crystal, symmetry, functional, result, observed
LaBi2O4I, "P4/mmm, tetragonal", r²SCAN+rVV10, "calculated smallest direct band-gap energy Eg,dir 2.07 eV", -
CuAuI2, "Cccm, orthorhombic", HSE06, "calculated smallest direct band-gap energy Eg,dir 2.83 eV", -
Li2O, "P63/mmc, hexagonal", HSE06, "calculated smallest direct band-gap energy Eg,dir 7.21 eV", -
Tl3AlF6, "I4/mmm, tetragonal", HSE06, "calculated smallest direct band-gap energy Eg,dir 4.64 eV; ρ 6.62 g/cm3; energy above the convex hull of competing phases 56 meV atom⁻¹", -
Li3LuI6, C2/m, HSE06, "calculated smallest direct band-gap energy Eg,dir 3.18 eV", -
KBaSb, "P-62m, hexagonal", HSE06, "calculated smallest direct band-gap energy Eg,dir 0.95 eV; ρ 3.81 g/cm3", -
Li3HSe, Pm-3m, r2SCAN, "calculated smallest direct band-gap energy Eg,dir 4.75 eV", -
MgZnS2, "I-42d, tetragonal", HSE06, "calculated smallest direct band-gap energy Eg,dir 3.94 eV", -
Ag2HgI4, I-42m, HSE06, "calculated smallest direct band-gap energy Eg,dir 2.10 eV", "Ag2HgI4 (I-4): band gap 2.45 eV (nanostructure, diffuse reflectance)"
Na2(NO3)(OH), "Cm, monoclinic", HSE06, "calculated smallest direct band-gap energy Eg,dir 4.67 eV", -
Ba3GeSi2O9, "C2/c, monoclinic", HSE06, "calculated smallest direct band-gap energy Eg,dir 5.93 eV", -
CsAgSe, "P4/nmm, tetragonal", HSE06+D3, "calculated smallest direct band-gap energy Eg,dir 1.88 eV; ρ 6.27 g/cm3", -